Computed values

When zinc blende gallium monoarsenide is calculated with RPBE+D3, the V/N is 23.4 Å^3/atom. As measured, it has a volume of 22.59 Å³/atom (diffraction).
We ran GGA-PBE on niggliite (SnPt) and found that its V/N is 20.9 Å^3/atom. Measurements on it find a volume of 19.91 Å³/atom (diffraction).
When a 2D form of GeS (germanium(II) sulfide) is calculated with GGA-PBE (remark: doubtful: it relaxed to a cell whose proportions differ from the given one's by over 8%), the electron affinity (EA) is 3.35 eV.
When GaB2AsSb2 [P3m1] is calculated with MACE-MPA-0 (machine-learned potential) (remark: doubtful: it relaxed to a cell whose proportions differ from the given one's by over 8%), the V/N is 19.5 Å^3/atom.
We ran AM05 on Sr2NbTiO6 [P4/mmm] and found that its density of states within about 0.2 eV of the Fermi energy is 0.199 states/eV per atom.
When In (indium metal) [I-43m, no. 217] is calculated with PBE+D3 (remark: doubtful), the density of states within about 0.4 eV of the Fermi energy is 0.458 states/eV per atom.
When LiNO3 (lithium nitrate) [R-3c, no. 167] (+2.25% axial strain along [11-20] at fixed cross-section) is calculated with GGA-PBEsol (remark: without LO-TO splitting), the highest Γ-point phonon frequency is 1407 cm-1. When unstrained LiNO3 (R-3c) is measured, the highest zone-centre phonon is 1385 cm⁻¹ (single crystal, polarized Raman spectroscopy).
When Ga3AlSb4 [Amm2] (+2% uniaxial strain along [010], other dimensions held) is calculated with LDA, the strain energy is 3.339 meV per atom and the σ (uniaxial, tension positive) is 1.945 GPa.
When TiCuKN2 [P-4m2, no. 115] (under biaxial strain of +1% in the (001) plane, other dimensions fixed) is calculated with GW (G0W0 from LDA), the calculated smallest direct gap is 2.053 eV.
When Ti3NbO8 [P2/m, no. 10] (+1% biaxial strain parallel to (010)) is calculated with GGA-PBEsol, the strain energy is 2.129 meV per atom and the average in-plane stress (tensile positive) is 3.632 GPa.
We ran GGA-PBEsol on β-PbLi [Pm-3m, no. 221] and found that its density of states within about 0.2 eV of the Fermi energy is 0.341 states/eV per atom and its mean carrier speed at the Fermi energy is 13.98 10⁵ m/s.
We ran LDA on CuAlCl2Br2 [Cm] (-1% uniaxial strain along [010]) and found that its V/N is 21.9 Å^3/atom.